Simulation summary

Calculations on Be2Pb2As3P (space group R3m) with PW91 yield a D(E_F) of 0.110 states/eV per atom.
Calculations on tetragonal silver thiogallate with PBE (remark: without LO-TO splitting) yield a highest optical phonon frequency at Γ of 344 cm⁻¹. Measurements on it find a highest zone-centre phonon of 368.3 cm⁻¹ (E(TO) mode).